Simulation summary

formula & symmetry & case & expt. & theory & remark & result \\
\hline
AlIrRuZr & F$\bar{4}$3m & - & - & GGA-PBEsol & doubtful: the gap is so narrow that the bands may be crossed or inverted & calculated lowest direct band-gap energy E$_{dir}$ 0.159 eV \\
Ag$_3$RuSc$_4$ & P4/mmm & - & - & DFT-LDA & - & mean atomic volume 17.6 Å3/atom \\
MnScAgCl$_6$ & P312 & - & - & r2SCAN meta-GGA & - & formation energy from the elements -1.78 eV/atom \\
ZnSrSi$_3$ & I4mm & - & - & GGA-PBEsol & - & basal-plane resistivity due to electron-phonon scattering at 300 K 11.15 μΩ·cm; phonon-limited resistivity along the c axis at 300 K 84.72 μΩ·cm; dimensionless electron–phonon coupling λ$_{el}$-ph 0.572; electronic MFP λ$_e$ (T = 300 K) 8.535 nm \\
Nb$_2$PdTe$_6$ & C2/m & - & - & r²SCAN+rVV10 & - & mean atomic volume 27.3 Å3/atom \\
AuPdIn & C2/m & - & - & GGA-PBEsol & - & lowest ω$_{opt}$(Γ) (< 0 if imaginary) 54.55 cm⁻¹; dimensionless electron–phonon coupling λ$_{el}$-ph 0.464; electronic MFP λ$_e$ (T = 300 K) 8.459 nm \\
HgRa$_2$SeO$_6$ & Fm$\bar{3}$m & - & - & HSE06 hybrid DFT & without LO-TO splitting & ω$_{max}$(Γ) 674 cm⁻¹ \\
SnCd$_2$O$_4$ & Pbam & - & - & DD-RSH-CAM & - & calculated energy band gap 3.08 eV \\
PtLuP & P$\bar{6}$m2 & - & - & HSE06 hybrid DFT & without LO-TO splitting & ω$_{max}$(Γ) 340 cm⁻¹ \\
beta-GaS & - & shear strain of +3.38% between the [1$\bar{1}$00] and [11$\bar{2}$0] directions & unstrained GaS (hexagonal layered, P63/mmc): highest zone-centre phonon 360 cm⁻¹ (300 K, Raman spectroscopy) & HSE06+D3 & without LO-TO splitting & ω$_{max}$(Γ) 368 cm⁻¹ \\
CdNaCsO$_2$ & C2/m & - & - & HSE06 hybrid DFT & - & calculated energy band gap 2.69 eV \\
InAl2P3 & P3m1 & +1% biaxial strain in the (0001) plane, other dimensions held & - & revM06 & - & calculated lowest direct band-gap energy E$_{dir}$ 4.017 eV \\
LaAlTa2O8 & Imm2 & - & - & r2SCAN meta-GGA & - & formation energy from the elements -3.18 eV/atom \\
Sc2In2Al3N7 & R3m & - & - & optPBE-vdW & - & hole conductivity effective mass (directional harmonic mean) 0.648 m0 \\
HfTiSi4 & C2/m & - & - & HSE06 hybrid DFT & - & calculated energy band gap 0.00 eV \\
KCsC$_8$N$_6$ & Cm & - & - & r2SCAN meta-GGA & - & static ε$_r$ 3.8 \\
SnAs & P6$_3$/mmc & - & - & GGA-PBEsol & - & bulk modulus B 55 GPa \\
ScCaSe$_2$ & R$\bar{3}$m & - & - & GGA-PBEsol & - & mean atomic volume 22.0 Å3/atom \\
RhV & P4/mmm & - & - & r2SCAN meta-GGA & - & formation energy from the elements -0.40 eV/atom \\
NiAs-type MgTe & P63/mmc & - & MgTe (P63mc): volume 33.00 Å³/atom (diffraction) & r2SCAN meta-GGA & - & mean atomic volume 26.3 Å3/atom \\
ZnPb$_4$S$_3$Se$_2$ & I4mm & - & - & GGA-PBEsol & - & formation energy from the elements -0.49 eV/atom \\
GaInCuNaTe$_4$ & I$\bar{4}$ & in the AgCuInGaTe$_4$ lattice & - & r²SCAN+rVV10+SOC & - & calculated energy band gap 0.85 eV \\
Bi$_2$LaO$_4$Br & P4/mmm & uniaxial strain ∥ [100]: +0.8% & - & r2SCAN meta-GGA & - & static ε$_r$ 34.4 \\
AuFe$_4$Ti & F$\bar{4}$3m & - & - & PBEsol+DMFT & - & maximum dynamically screened moment of a d shell in the paramagnetic state 1.536 Bohr magnetons; maximum instantaneous local moment of a d shell 2.252 Bohr magnetons; mass enhancement m*/m 3.662 \\